Simulation summary

| formula | symmetry | case | method | remark | result | experiment |
|---|---|---|---|---|---|---|
| C16H11IO | No. 1 | - | HSE06+D3(BJ) | doubtful | conduction-band effective mass 4.73 m0 | - |
| Pd6SbTe2 | I4mm | +0.5% biaxial strain in the (001) plane | r2SCAN+rVV10 | - | density of states N(E) averaged over approximately E_F ± 0.2 eV 0.486 states/eV per atom; ΔE vs. the undeformed cell 0.044 meV/atom; average of the two in-plane principal stresses (tension taken as positive) 0.486 GPa | - |
| Zr3Ba4S10 | No. 139 | +1.5% uniaxial strain along [110] | HSE | - | cell length a 5.032 Å; unit-cell edge length c 35.52 Å; volumetric mass density 4.224 g/cm3; mean nearest-neighbour distance 2.688 Å; smallest first-neighbour distance of sulfur 2.479 Å; maximum distance from S to its first-shell neighbors 2.583 Å | - |
| ZnKRbSe | No. 216 | - | MS-B86bl | - | m_h* (harmonic average over directions) 0.758 m0 | - |
| PdCo | No. 166 | at 10 GPa | LAK | - | density of states N(E) averaged over approximately E_F ± 0.2 eV 0.949 states/eV per atom; mean Fermi speed 4.035 10⁵ m/s; degree of spin polarisation around E_F -76.56 %; highest spin magnetic moment among all atomic sites 2.120 Bohr magnetons | PdCo (alloy, Fm-3m) at ambient pressure: ordered moment 2 μB (for Co, neutron diffuse scattering) |
| rock-salt cadmium telluride | - | +1.6% uniaxial strain along [001] | HSE | - | cell volume per atom 28.2 Å³/atom | unstrained CdTe (F-43m): volume 34.01 Å³/atom (diffraction) |
| Ni7CoB4 | No. 38 | +1% uniaxial strain along [001] | SevenNet-0 (machine-learned potential) | - | ΔE vs. the undeformed cell 0.699 meV/atom; uniaxial stress (tension positive) 2.525 GPa | - |
| HoFe3B2 | P6/mmm | - | HSE | - | degree of spin polarisation around E_F -53.32 %; highest spin magnetic moment among all atomic sites 3.403 Bohr magnetons | - |
| Bi2Ca2Sr2Se | No. 139 | at 4 GPa | GGA-PBEsol | - | computed E_g (direct) 0.714 eV | - |
| HfTeSe4 | P2/m | - | LDA | - | conduction-band effective mass 0.16 m0 | - |
| In2Ag3 | No. 164 | - | GGA-PBEsol | - | ΔH_f -0.02 eV/atom | - |
| In5Y3 | No. 65 | - | GGA-PBEsol | - | computed band gap 0.00 eV | - |
| Al8Fe4La | No. 139 | -2.25% biaxial strain in the (001) plane | GGA-PBEsol | - | computed band gap 0.00 eV | - |
| GaMnZrC | No. 187 | - | r²SCAN | doubtful: it includes the strain energy of another functional's geometry | ΔH_f -0.37 eV/atom | - |
| AuIrMo | No. 11 | on the lattice of MoIrNi | r²SCAN | - | mean nearest-neighbour distance 2.624 Å; mean distance d_avg of the 12 nearest atoms from the Au site 2.671 Å | - |
| Ni5Ba6O15 | No. 155 | - | HSEsol | - | highest spin magnetic moment among all atomic sites 1.685 Bohr magnetons | - |
| Sn2IrRhBa | No. 119 | -1.2% biaxial strain in the (100) plane | PET-OMAD-S (machine-learned potential) | - | cell volume per atom 22.9 Å³/atom | - |
| Cd3Mg3Se2Te4 | No. 156 | - | r²SCAN | - | lowest Γ-point phonon frequency excluding acoustic modes (imaginary reported as negative) 20.54 cm⁻¹ | - |
| ZnCuLaGe2 | No. 119 | - | optB88-vdW | - | density of states N(E) averaged over approximately E_F ± 0.2 eV 0.453 states/eV per atom | - |
| Nb3Si2 | No. 127 | +0.8% biaxial strain in the (100) plane | r²SCAN | - | density of states N(E) averaged over approximately E_F ± 0.2 eV 0.634 states/eV per atom; ΔE vs. the undeformed cell 2.044 meV/atom; average of the two in-plane principal stresses (tension taken as positive) 2.869 GPa | - |
| CoCu | R-3m | - | GGA-PBEsol | - | volumetric mass density 9.364 g/cm3; mean nearest-neighbour distance 2.458 Å; cell length a 2.458 Å; unit-cell edge length c 12.46 Å; minimum Cu–neighbor distance d_min 2.458 Å | - |
| Ag4TiMg | No. 65 | +1.5% uniaxial strain along [100] | MACE-MPA-0 (machine-learned potential) | - | cell volume per atom 18.0 Å³/atom | - |
| K2CaTa2O7 | I4/mmm | - | LDA | - | ΔH_f -3.04 eV/atom | - |
| CdNi3 | No. 25 | on the lattice of Ni3Ag | LDA | - | total magnetic moment per atom 0.12 μB/atom | - |